compound, symmetry, system, functional, remark, work function Φ [eV], experiment
C3 Nb1 Ta1 Ti1(110), No. 107, 6.7 Å film, PBE, -, 3.6, -
Hf1 N2 Zr1(112̄0), No. 187, 4.7 Å film, LDA, -, 3.9, -
PtNiSi2, Pmn21, "(100) surface, 5.3 Å film", r2SCAN, -, 4.8, -
Nb1 S1 Se1, No. 156, "two-dimensional structure, 1 layer", PBE, doubtful, 4.8, -
6R-tantalum disulfide, -, "two-dimensional structure, 2 layers", rev-vdW-DF2, doubtful, 5.3, TaS2 (P63/mmc): work function 5.6 eV
B1 C15, -, "two-dimensional structure, middle pair", PBE, doubtful, 5.1, -
Co1 Mn1 Sc1 Ta1(110), No. 99, 6.5 Å film, PBEsol, doubtful, 4.2, -
CaF2-type cobalt disilicide(111), -, 15.3 Å film, optB88-vdW, -, 5.3, CoSi2 (Fm-3m): work function 4.55 eV (polycrystal)